Computed values

crystal, symmetry, system, functional, result, expt.
tetragonal SnAlCu2Li4, No. 115, -, DFT (r2SCAN), least plasma energy over polarisations 6.17 eV; share of sunlight that a flat surface absorbs 22 %; plasmonic quality −ε1/ε2 at 800 nm 5.15; reflectance at 800 nm 92 %; transmittance of daylight through a film 10 nm thick 76 %; contrast of the reflectance between polarisations at 800 nm 2 points, -
RbAu, P63/mmc, -, DFT (r2SCAN), volume 37.0 Å³ per atom, "RbAu (Pm-3m): volume = 34.41 Å³/atom (293 K, diffraction)"
scheelite-type ZnSrF4, -, temperature: 300, DFT (r2SCAN), share of the heat-carrying phonons' scattering that is by four-phonon collisions at 300 K by the Boltzmann equation in r2SCAN 18 %; free path beyond which half of the heat is carried at 300 K by the Boltzmann equation in r2SCAN 6.4 nm, -
trigonal Sn2Ba, No. 164, -, DFT (r2SCAN), width of the hyperbolic range of photon energy 0.00 eV; chroma C* 2; lightness L* 75; redness a* 0.00; yellowness b* -2; share of sunlight that a flat surface absorbs 53 %, -
rhombohedral IrRe3Si4, No. 146, -, DFT (r2SCAN), density 13.22 g/cm³; energy above competing phases 68 meV/atom; cohesive energy 6.43 eV/atom; states at Fermi level 0.43 per eV per atom, -
tetragonal AlNdCaO4, No. 107, -, DFT (r2SCAN), volume 11.7 Å³ per atom, -
orthorhombic BaTl2O4, No. 62, -, DFT (r2SCAN), theoretical band gap 0.66 eV, -
rhombohedral NaTaB2O6, No. 148, -, "HSE06, on the structure from r²SCAN", electronic permittivity in HSE06 3.15, -